First-principles data

1. cubic ZnTe: AM05 mean atomic volume 28.3 A^3/atom [experimental value: volume = 28.22 Å³/atom (diffraction)]
2. K<sub>2</sub>AgVS<sub>4</sub> (space group Fddd, No. 70): r²SCAN+D4 mean atomic volume 25.7 A^3/atom [experimental value: volume = 26.18 Å³/atom (diffraction)]